Simulation summary

Sc3Ru3BP2 (#189), (10-10) surface plane, film 16.9 angstroms in thickness; r2SCAN+SOC; DOS within ~0.2 eV of E_F: 0.360 states/eV per atom
LaMn2GeSi (#107), (100) surface plane, film 6.0 angstroms in thickness; r²SCAN; DOS within ~0.2 eV of E_F: 0.648 states/eV per atom; spin polarisation near the Fermi level: 34.24 %; largest atomic spin magnetic moment: 4.014 Bohr magnetons
Mg5Au3 (#140), (101) surface plane, film 11.9 angstroms in thickness; PBEsol; DOS within ~0.2 eV of E_F: 0.352 states/eV per atom
Ca2LaIr (#62), (010) surface plane, film 9.6 angstroms in thickness; PBEsol; DOS within ~0.2 eV of E_F: 0.989 states/eV per atom
PtB, (100) film, about 8 Å thick, with Ni for the outermost Pt; r²SCAN (remark: doubtful); DOS within ~0.2 eV of E_F: 0.298 states/eV per atom
CeAl (#63); BEEF-vdW; DOS within ~0.2 eV of E_F: 2.365 states/eV per atom; spin polarisation near the Fermi level: 62.04 %; largest atomic spin magnetic moment: 0.779 Bohr magnetons [expt.: ordered moment 1.72 μB (polycrystal, for Ce, neutron scattering)]
ThCr2Si2-type SrRh2As2; LDA; DOS within ~0.2 eV of E_F: 0.676 states/eV per atom
MgMnRhPt, (110)-oriented film, ~9 Å thick, outermost Mg replaced by Li; HISS (remark: doubtful); DOS within ~0.2 eV of E_F: 0.198 states/eV per atom
Ba2SrPd (#71), (010) surface plane, film 9.1 angstroms in thickness; rev-vdW-DF2; DOS within ~0.2 eV of E_F: 0.964 states/eV per atom
HfAuN, (010)-oriented film, ≈10-Å-thick layer with the outermost Au substituted by Hg, indices in the ordered crystal's lattice basis; rVV10; DOS within ~0.2 eV of E_F: 0.209 states/eV per atom
Ca2Pd2Bi (#127), (100) surface plane, film 11.6 angstroms in thickness; rev-vdW-DF2 (remark: doubtful); DOS within ~0.2 eV of E_F: 0.436 states/eV per atom
TaNb2Ge6 (#21), (001) surface plane, film 13.5 angstroms in thickness; PBEsol; DOS within ~0.2 eV of E_F: 0.651 states/eV per atom
YSc2ZrSb2 (#107); PBEsol; DOS within ~0.2 eV of E_F: 1.069 states/eV per atom; Voigt–Reuss–Hill shear modulus: 46.02 GPa; polycrystalline Young's modulus (Hill): 117.2 GPa; elastic stiffness coefficient c11: 120.5 GPa; elastic stiffness coefficient c12: 60.32 GPa; elastic stiffness coefficient c13: 64.18 GPa
BaSr2Pd (Cmcm), (001) surface, 20.7 Å film; HSE12s; DOS within ~0.2 eV of E_F: 0.640 states/eV per atom
Mg2Pd (I4/mcm), (101) surface, 8.4 Å film; HSE06; DOS within ~0.2 eV of E_F: 0.302 states/eV per atom
Co4Pd (R-3m); PBEsol; DOS within ~0.2 eV of E_F: 0.951 states/eV per atom; spin polarisation near the Fermi level: -65.34 %; Voigt–Reuss–Hill shear modulus: 107.3 GPa; polycrystalline Young's modulus (Hill): 278.1 GPa; elastic stiffness coefficient c11: 402.6 GPa; elastic stiffness coefficient c12: 149.2 GPa
Hf2CrIn (#123), (110) surface plane, film 4.6 angstroms in thickness; TASK (remark: doubtful); DOS within ~0.2 eV of E_F: 0.977 states/eV per atom
Pd4CuIn (#12); r²SCAN; DOS within ~0.2 eV of E_F: 0.382 states/eV per atom
MgScS2 (#166); WC; DOS within ~0.2 eV of E_F: 0.431 states/eV per atom; ⟨v_F⟩: 4.533 10⁵ m/s
damiaoite (PtIn2), (311) surface plane, film 7.7 angstroms in thickness; HSE12; DOS within ~0.2 eV of E_F: 0.414 states/eV per atom
CaNiSb2 (#129), (100) surface plane, film 10.8 angstroms in thickness; HSE06 (remark: doubtful); DOS within ~0.2 eV of E_F: 0.489 states/eV per atom
Nb5W2 (#139); r²SCAN; DOS within ~0.2 eV of E_F: 0.931 states/eV per atom
Sr2Cu2Zn (#71), (100) surface plane, film 8.5 angstroms in thickness; r²SCAN; DOS within ~0.2 eV of E_F: 0.616 states/eV per atom
CuAl8 (#139); HISS; DOS within ~0.2 eV of E_F: 0.267 states/eV per atom